As measured, PtAl (P213) at ambient pressure has a density of 12.8 g/cm³ (X-ray). As measured, PtAl (cubic chiral B20 (FeSi type), P213) at ambient pressure has a = 4.864 Å (300 K, powder XRD). At the DFT (PBEsol) level, B20 PtAl (space group P2_13) (P = 1.5 GPa) shows a unit-cell edge length a of 4.856 angstrom, a crystal density of 12.88 g/cm³, a mean NN distance of 2.591 angstrom, a smallest first-neighbour distance of aluminum of 2.591 angstrom, a maximum first-shell Al–neighbour separation r_max of 2.606 angstrom and a relative volume change of -0.727 %.

According to DFT (PBEsol), TiTaAl2 (space group P4/mmm) has a resistivity ρ at 300 K of 16.2 micro-ohm cm.